Calculated properties

1. Tl<sub>2</sub>SrBaI<sub>6</sub> [R3], +1.5% uniaxial strain along [0001]: PBEsol+D3 (remark: doubtful: it relaxed to a cell whose proportions differ from the given one's by over 8%) mean atomic volume 45.2 Å3/atom
2. W<sub>2</sub>SSe<sub>2</sub>Te [P3m1], +0.8% biaxial strain in the (0001) plane: HSE06+D3 mean atomic volume 20.9 Å3/atom
3. BiSr<sub>2</sub>SbO<sub>6</sub> [R-3], at 8 GPa: GGA-PBEsol mean atomic volume 14.0 Å3/atom
4. Ti2CoZn [P4/mmm]: r²SCAN mean atomic volume 14.0 Å3/atom
5. Y<sub>4</sub>SiO<sub>8</sub> [C2/m], at 6 GPa: r²SCAN mean atomic volume 13.2 Å3/atom
6. Co<sub>3</sub>SrO<sub>4</sub> [Cmmm]: GGA-PBEsol mean atomic volume 12.6 Å3/atom
7. bismuth(III) sulfide (Bi<sub>2</sub>S<sub>3</sub>) [Pccn], +1.6% biaxial strain in the (001) plane: r²SCAN mean atomic volume 30.2 Å3/atom [observed: unstrained Bi2S3 (Pnma): volume = 25.11 Å³/atom (diffraction)]
8. Pd<sub>4</sub>Fr<sub>8</sub>SbAs<sub>3</sub> [Imm2]: r²SCAN mean atomic volume 39.9 Å3/atom
9. PtNbSi [Imma]: r²SCAN mean atomic volume 15.0 Å3/atom [observed: PtNbSi (Pnma): volume = 15.00 Å³/atom (diffraction)]
10. Ne [P63/mmc], at 1.5 GPa: BEEF-vdW mean atomic volume 15.6 Å3/atom
11. anti-CdI2-type Ti2O [P-3m1], -2% uniaxial strain along [1-100]: GFN1-xTB (tight binding) mean atomic volume 12.4 Å3/atom
12. CsSiS<sub>3</sub> [P-1]: PET-OMat-S (machine-learned potential) mean atomic volume 29.3 Å3/atom
13. Cu<sub>4</sub>Y<sub>4</sub>Se<sub>3</sub>STe<sub>4</sub> [Pm]: PET-MAD-S 1.6 (machine-learned potential) mean atomic volume 26.3 Å3/atom
14. Lu<sub>8</sub>O<sub>8</sub>H<sub>7</sub>F [R3m]: r2SCAN+SOC mean atomic volume 11.8 Å3/atom
15. CaSr<sub>2</sub>BaS<sub>4</sub> [Cmmm], -3% biaxial strain in the (001) plane: MS0 mean atomic volume 26.9 Å3/atom
16. Ni5Si [P-62m], +2.25% uniaxial strain along [11-20]: PET-MAD-S 1.6 (machine-learned potential) mean atomic volume 10.5 Å3/atom